Calculated properties

According to hybrid DFT (HSE06), CdGa2O6Sn (C2/c, #15) has an average volume per atom of 14 Å³ per atom.
At the CHGNet 0.3.0+D3(BJ) (machine-learned potential) level, CdO4U (Cmmm, #65) shows an average volume per atom of 15 Å³ per atom. Experiment gives it a volume of 14.09 Å³/atom (diffraction).
According to MACE-MPA-0 (machine-learned potential), Hg3Se4Te2Zn3 (Cm, #8) has an average volume per atom of 29 Å³ per atom.
According to BEEF-vdW, Sn2Ti5Zr (Pmm2, #25) has an average volume per atom of 19 Å³ per atom.
At the MACE-MPA-0 (machine-learned potential) level, Ba5S2Se2Te (Immm, #71) shows an average volume per atom of 37 Å³ per atom.
At the DFT (r2SCAN) level, MgO3Sn2 (C2/m, #12) shows an average volume per atom of 17 Å³ per atom.
According to SevenNet-0 (machine-learned potential), CdNaRbTe2 (Cccm, #66) has an average volume per atom of 38 Å³ per atom.
At the PET-OMat-S (machine-learned potential) level, Cu2Ga2YZr (P-6m2, #187) shows an average volume per atom of 18 Å³ per atom.
According to PET-OMat-S (machine-learned potential), Al4NiPtRu2 (P4/mmm, #123) has an average volume per atom of 13 Å³ per atom.
According to DFT-PBEsol, perovskite gadolinium nickelate (Pnma, #62) has an average volume per atom of 11 Å³ per atom.
At the PET-OMat-S+D3(BJ) (machine-learned potential) level, GaKSe2 (C2/c, #15) shows an average volume per atom of 29 Å³ per atom.
At the MACE-MPA-0 (machine-learned potential) level, C2CrMo2 (C2/m, #12) shows an average volume per atom of 11 Å³ per atom.
According to DFT-PBEsol, CdAs2 (P21/c) has an average volume per atom of 27 Å³ per atom.
According to MACE-MPA-0 (machine-learned potential), CdMg2O4Zn (Cm, #8) has an average volume per atom of 13 Å³ per atom.
According to EAM (force field), Fe4Pt3Cu2 (C2/m) has an average volume per atom of 12 Å³ per atom.
According to PET-OMat-S (machine-learned potential), Hg2MgSe4Zn (I-42m, #121) has an average volume per atom of 28 Å³ per atom.
At the DFT-PBEsol level, FeHgO (C2/m, #12) shows an average volume per atom of 16 Å³ per atom.
According to DFT (r2SCAN), AlMoNbTi (P4mm, #99) has an average volume per atom of 16 Å³ per atom.
At the DFT (r2SCAN) level, SrZnO2 (strontium zinc oxide) (Pnma, #62) shows an average volume per atom of 14 Å³ per atom. When it is measured, the volume is 13.90 Å³/atom (diffraction).
At the SevenNet-0 (machine-learned potential) level, CsClF6 (R-3) shows an average volume per atom of 18 Å³ per atom.
According to DFT (r2SCAN), K5CuBi2 (R-3m) has an average volume per atom of 38 Å³ per atom.
At the DFT-PBEsol level, CsPbSe3 (P-1) shows an average volume per atom of 36 Å³ per atom.
According to DFT (r2SCAN), HgPb4Se6Sn (C2, #5) has an average volume per atom of 28 Å³ per atom.
At the DFT-PBEsol level, IrV8 (I4/mmm, #139) shows an average volume per atom of 13 Å³ per atom.
At the EAM (force field) level, Ag4Al5 (P-1, #2) shows an average volume per atom of 17 Å³ per atom.
According to DFT-PBEsol, GeNi3Se4 (Amm2, #38) has an average volume per atom of 19 Å³ per atom.
According to r2SCAN+rVV10, CoGeZr2 (P21/m, #11) has an average volume per atom of 18 Å³ per atom.
At the DFT (r2SCAN) level, Br4Cs2I2Tc (I4/mmm, #139) shows an average volume per atom of 37 Å³ per atom.
According to SevenNet-0 (machine-learned potential), SiSn (Cm, #8) (remark: doubtful: it relaxed to a cell whose proportions differ from the given one's by over 8%) has an average volume per atom of 27 Å³ per atom.
According to HSEsol, B4C4LiNa3 (P-6m2, #187) has an average volume per atom of 9 Å³ per atom.
At the r2SCAN+D3(BJ) level, C3NbSe6Ta5 (Cm, #8) shows an average volume per atom of 17 Å³ per atom.
According to r2SCAN+SOC, Tl2TcFCl5 (I4mm) has an average volume per atom of 25 Å³ per atom.